Calculations on Ta vacancy hopping in hexagonal TaN (tantalum nitride) (P-6m2) (native-atom diffusion, not impurity diffusion) with optB86b-vdW on r2SCAN geometries (remark: not checked against measurements; activation energies built on it missed their lab check) yield a migration barrier (in all three dimensions) of 3.81 eV.
Calculations on gaseous GaMe(AsH3) (name: (arsine)(methyl)gallium) with ωB97M-V without VV10//ωB97X-D3(BJ) (remark: not checked against measurements) yield a mean static electronic polarizability of 13.8 Å³.
With DLPNO-CCSD(T)/CBS//B3LYP-D4 plus ωB97M-V/SMD solvation, we obtain for the bond-breaking attack of water aided by F⁻ on the Si–Si bond of the Si model cluster Si(OH)$_{3}$-SiH$_{3}$ in aqueous solution (associative attack at 1 molar etchant, with 3 more water molecules included explicitly) (remark: this method missed its lab check) a Gibbs energy barrier at 25 °C (largest rise from the reactants or any minimum reached first) of 82.0 kJ/mol and a log10 of the Eyring rate per bond in s⁻¹ (25 °C, 1 mol/L of etchant) of -1.6.
With r2SCAN, we obtain for a free-standing (100) slab, 0.75 nm thick, of cubic RuAl (ruthenium aluminide) (Pm-3m) (5-atomic-layer slab with two Al-terminated surfaces) (remark: not checked against measurements) an excess energy over the bulk crystal (0 K, surplus atoms referred to Al metal) of 0.142 eV/atom and an excess energy per nominal surface area (0 K, surplus atoms referred to Al metal) of 0.64 J/m².
With ωB97X-D3(BJ), we obtain for gaseous Cu(SiH3)2(hfac) (hfac: hexafluoroacetylacetonate) a dipole moment of 3.22 D.
With r2SCAN-D4//PBE0-D3(BJ), we obtain for the gas-phase reaction BMe2(NHEt) → BMe2 + NHEt (remark: not checked against measurements) a bond dissociation enthalpy at 298 K of 508.2 kJ/mol.
Calculations on a F interstitial defect (F$_\text{i}$) in monoclinic InGaZnO$_{4}$ (IGZO) (P2/m) (cation-ordered supercell, global-minimum configuration found per charge state) with HSE06 (remark: the same atoms are lower as another defect; the supercell may bias an open shell's anisotropy; not checked against measurements) yield a slope of the formation energy with tensile biaxial strain in the (001) plane (charge +1, Fermi level at the valence band top) of -148 meV/% and a slope of the formation energy with tensile strain under uniaxial stress along [100] (charge +1, Fermi level at the valence band top) of -52 meV/%.
With LDA, we obtain for charge-compensated Nb-doped polar orthorhombic ZrO$_{2}$ (Pca2_1) with Nb on 12.5% and vacancies on 3.12% of the cation sites (fully relaxed, single Zr$_{27}$Nb$_{4}$O$_{64}$ SQS) (remark: not checked against measurements) a lattice constant a of 5.202 Å, a lattice constant b of 4.988 Å and a lattice constant c of 5.016 Å.
With transition-state theory on r2SCAN+rVV10, we obtain for bis(cyclopentadienyl)ruthenium adsorbed on a full inhibitor layer of butanethiol (bound by BuSH → C4H9S* + ½ H2; 5.6 per nm²), less one molecule per cell, on bare TiN(100) (1.78 nm² cell) (remark: not checked against measurements; the reference layer relaxed to a lower form; with estimated vibrations) a Arrhenius activation energy of molecular desorption (250 °C) of 0.42 eV, a log10 of the prefactor of molecular desorption in s⁻¹ (250 °C) of 16.3, a log10 of the rate constant of molecular desorption in s⁻¹ (150 °C) of 11.2, a log10 of the rate constant of molecular desorption in s⁻¹ (250 °C) of 12.2 and a log10 of the rate constant of molecular desorption in s⁻¹ (350 °C) of 12.9.
With HSE06, we obtain for Sr on Y's site in cubic Y2O3 (Ia-3) (on the 8a site with 6 O neighbours at a mean 2.28 Å) (remark: a lower state may be missing; the carriers may be the host's own; a charge may not be stable; a further charge may be stable; not checked against measurements) a highest stable charge of 1 e.
With r2SCAN, we obtain for V_O + Cl near the interface of a-HfO$_{2}$ on a-In$_{2}$O$_{3}$ (z = 5.4 Å into amorphous HfO$_{2}$, with z = 0 at interface 1) (remark: one site in one model; a nearby site is lower; a lower state of another sort isn't counted; a lower structure may be missing; not checked against measurements) a binding energy (positive if bound) relative to a free Cl atom (Fermi level at the VBM of amorphous In2O3) of 1.98 eV, a binding energy (positive if bound) relative to a free Cl atom (Fermi level at mid-gap of amorphous In2O3) of 2.54 eV and a binding energy (positive if bound) relative to a free Cl atom (Fermi level at the CBM of amorphous In2O3) of 3.11 eV.
Calculations on Cu substituting for Zn complexed with a Zn vacancy defect (Cu$_\text{Zn}$–Vac$_\text{Zn}$) in ZnO (zinc oxide) (charge state +1, total spin 2, approximate point group C1) with HSE06 (remark: the ground state is unsure; sensitive to the k-mesh) yield a net spin on all the Cu atoms of 0.99 electrons, a net spin on all the O atoms of 2.95 electrons and a net spin on all the Zn atoms of 0.06 electrons.
Calculations on MnP-type palladium monosilicide with rev-vdW-DF2 yield a volume of 14.9 Å³/atom. Experimentally, PdSi (Pnma) has a volume of 14.65 Å³/atom (diffraction).
With transition-state theory on RPBE with PBEsol's prefactor, we obtain for a single Ru adatom on the Pd(100) surface (remark: the same calculation in r2SCAN+rVV10 missed its lab check on barriers; the slab's magnetism may be an artefact) a rate per path of hopping in the easiest direction (25 °C) of 1.6e-05 s⁻¹, a rate per path of hopping in the easiest direction (100 °C) of 0.048 s⁻¹, a rate per path of hopping in the easiest direction (250 °C) of 450 s⁻¹ and a rate per path of hopping in the easiest direction (400 °C) of 70000 s⁻¹.
With r2SCAN ΔSCF on HSE06 geometries, we obtain for an O atom (bonded to 3 Si at 1.75 to 1.78 Å; 1.8 Å from the defect's centre; 4.0 Å into the amorphous SiO2 from the interface at the Si face (0001) of 4H-SiC) at a Si dangling bond (backed by three O) (charge +1; 4.3 Å into the amorphous SiO2 from the interface at the Si face (0001) of 4H-SiC) in a stack of SiO2 on the polar faces of 4H-SiC (remark: atoms' shifts narrowly missed their lab check; one small model of the interface) a core-level O 1s binding-energy shift (relative to the mean line inside the amorphous SiO2 without the defect) of 2.68 eV.
With r2SCAN+rVV10, we obtain for tetragonal (P42/nmc) ZrO2 with S on 3.12% of the anion sites (relaxed lattice, Zr$_{32}$O$_{62}$S$_{2}$ simulation cell) (remark: the tetragonal cell is distorted, and is tetragonal only on average) a volume per cation site of 34.70 Å³.
Calculations on cyclo[CH$_{2}$CH$_{2}$CH$_{2}$CH$_{2}$CH]* on Al/Co-terminated CoAl(110) with RPBE//rev-vdW-DF2 (remark: the same calculation in rev-vdW-DF2 missed its lab check) yield a formation energy (against CH4(g) and H2(g)) of 5.37 eV.
Calculations on ring-opening reaction of cyclo[CCCH$_{2}$CH$_{2}$CH(O)CH]* to adsorbed CCH$_{2}$CH$_{2}$CH(O)CHC over Ru(0001) with harmonic transition-state theory on r2SCAN+rVV10//rev-vdW-DF2 (remark: the same calculation in rev-vdW-DF2 missed its lab check on barriers) yield a log10 of the forward rate constant in s⁻¹ (200 °C) of 9.3, a log10 of the forward rate constant in s⁻¹ (300 °C) of 9.9, a log10 of the forward rate constant in s⁻¹ (400 °C) of 10.4 and a log10 of the backward rate constant in s⁻¹ (300 °C) of 1.1.
Calculations on Ni (single atom) / free-standing pristine 1L 1T-PtS$_{2}$ (landing site, 48 atoms in the sheet supercell) with r2SCAN+rVV10 yield a highest filled level relative to the vacuum (on the atom's side) of -5.52 eV and a lowest empty level relative to the vacuum (on the atom's side) of -4.68 eV.
Calculations on the reaction Hf* + 4 Cl* + 2 Hdmae(g) → Hf vacancy + HfCl2(dmae)2(g) + 2 HCl(g) (dmae = 2-dimethylaminoethoxide) at a top Hf atom (originally bonded to 4 O and 3 Cl) on chlorinated monoclinic HfO2(-111), with 9.2 Cl per nm² (1.31 nm² cell) with ωB97M-V//r2SCAN+rVV10 (remark: r2SCAN+rVV10 missed its lab check on which materials etch; includes the strain of a crowded layer; may include a rearrangement of the surface) yield an overall reaction energy per atom removed of 0.82 eV.
Calculations on H at the Σ17 (410)[001] symmetric tilt grain boundary in fcc Cu (one solute atom per 0.79 nm²) with r2SCAN (remark: only its sign was checked against measurements) yield a Rice-Wang change in the work of separation per solute atom (negative if embrittling) (solute left where the cleavage finds it) of -0.40 eV and a change in the work of separation per area (solute left where the cleavage finds it) of -0.08 J/m².
Calculations on the AbC/AcB structure of antiparallel (AP) bilayer SnS$_{2}$ (under 1 GPa of vertical compressive stress, atomic planes lettered upward, capitals mark anions) with r2SCAN+rVV10 (remark: not checked against measurements) yield an interlayer spacing between the facing atomic planes of 2.906 Å, an electrostatic potential step (vacuum above minus below) of 14.1 mV, an interlayer shear mode of rigid layers of 23.1 cm-1, an interlayer breathing mode of rigid layers of 39.6 cm-1, a mean electrostatic potential at the upper layer's atoms minus the lower's of 14.4 mV and an electron transfer from the lower layer to the upper of -0.47 ×10¹² cm⁻².
With HSE06 on r2SCAN+rVV10 geometries, we obtain for Al$_{0.75}$Sc$_{0.25}$N constrained to the flat-layered hexagonal structure and containing 6.25% Be on a cation basis plus compensating V_N on 2.08% of the N sublattice (fully relaxed, single Al$_{33}$Sc$_{12}$Be$_{3}$N$_{47}$ SQS) (remark: not checked against measurements) a highest filled level relative to the wurtzite phase's (aligned at the anions) of 1.18 eV and a lowest empty level relative to the wurtzite phase's (aligned at the anions) of -0.05 eV.
Calculations on a shorted capacitor of tetragonal (P4mm) BaTiO3 (001) between Ru-ended RuAl(001) electrodes (17 cation planes thick, ending in BaO, CsCl-type RuAl strained to fit the film, abrupt single-domain model, planes counted from the interface that the polarization points away from) with r2SCAN+rVV10 (remark: not checked against measurements; the electrode is strained by up to 5.9%) yield a mean cation Bader charge in cation plane 7 of 1.56 e, a mean cation Bader charge in cation plane 8 of 2.29 e, a mean cation Bader charge in cation plane 9 of 1.56 e, a mean cation Bader charge in cation plane 10 of 2.29 e, a mean cation Bader charge in cation plane 11 of 1.56 e and a mean cation Bader charge in cation plane 12 of 2.29 e.
Calculations on the etch step (*Si)2(*SiF)SiF → the surface without it + SiF2(g) (SiF2 leaving, with its neighbour's F; once the site has reacted with 1 F2) on bare Si(100), with buckled dimers (p(2×2)) (1.18 nm² cell) with HSE06-D3(BJ)//r2SCAN+rVV10 (remark: not checked against measurements; for the first to leave a perfect terrace; it's only for a move to another site; its electronic state is in doubt; other bonds change too) yield a reaction energy (to the adsorbed products, before desorption) of 3.14 eV.
With r2SCAN+rVV10//rev-vdW-DF2, we obtain for Co(EtCp) adsorbed on Si-terminated CoSi2(111) precovered with 16.1 Si per nm² (lateral cell area: 1.49 nm²) (remark: the same calculation in rev-vdW-DF2 missed its lab check on clean surfaces) a formation energy (against Co(s), CH4(g) and H2(g)) of 6.14 eV.
With rev-vdW-DF2, we obtain for CH3C(CH3)C(CH3)CH3 adsorbed on Ru/Si-terminated CsCl-type RuSi(110) (remark: this method missed its lab check) an adsorption energy (negative if bound) of -0.77 eV and a formation energy (against CH4(g) and H2(g)) of 3.71 eV.
Calculations on InAs (F-43m) with O replacing 1.56% of the As atoms (2.8×10²⁰ cm⁻³) (r2SCAN+rVV10 cell dimensions of the dopant-free crystal, periodic dopants in the neutral charge state, local point group -43m) with r2SCAN (remark: not checked against measurements) yield a mean nearest-neighbor distance of O of 2.320 Å, a displacement of O from the lattice site of 0.00 Å and a mean nearest-neighbor distance of the replaced atom in the undoped host of 2.634 Å.
Calculations on Sb substituting for Al (Sb$_\text{Al}$) in YAG (YAG) (Ia-3d) (substitutional site 16a, coordination number 6 with O ligands, mean bond length at the site 1.92 Å) with r2SCAN with HSE06 band edges yield a zero phonon line (hole capture at charge 0) of 3.85 eV, a relaxation energy (hole capture at charge 0) of 1.26 eV, a mean phonon energy (hole capture at charge 0) of 69 meV, a lower bound on the Huang Rhys factor (hole capture at charge 0) of 18.4, a classical barrier to nonradiative capture (hole capture at charge 0) of 1.33 eV and an emission width at 300 K (hole capture at charge 0) of 0.74 eV.
With ωB97M-V//ωB97X-D3(BJ), we obtain for the gas-phase dissociation SiF2Br⁺ → SiF2⁺ + Br (remark: not checked against measurements) a dissociation energy at 0 K of 4.18 eV.
With HSE06, we obtain for an N dangling bond (backed by two Si) with added H near the interface of SiO2 on Si3N4 (z = 6.6 Å into amorphous Si$_{3}$N$_{4}$, with z = 0 at interface 2) (remark: one site in one model; shallow levels aren't counted; a lower structure may be missing) a stable charge with the Fermi level at the VBM of amorphous Si3N4 of 1 e and a stable charge with the Fermi level at the CBM of amorphous Si3N4 of 0.00 e.
With r2SCAN+rVV10, we obtain for a C atom (bonded to H, 2 C and Zr; one of 5 alike) of intact adsorbed ZrCp(NMe2)3 on NH$_{2}$/NH-terminated a-Si$_{3}$N$_{4}$ (4.3 NH$_{2}$ nm⁻², 4.3 NH nm⁻²) (surface concentration Γ = 0.86 nm⁻²) (remark: one small patch, and a learned potential made the glass; the surface is metastable, as it has a lower form; partly dissociated, with a bond stretched by over 18%; a bond of the surface opens) a bond length C-H of 1.08 Å, a shortest bond length C-C of 1.41 Å, a longest bond length C-C of 1.42 Å, a bond length C-Zr of 2.53 Å and a height above the adsorbate-free surface's top heavy atom of 2.5 Å.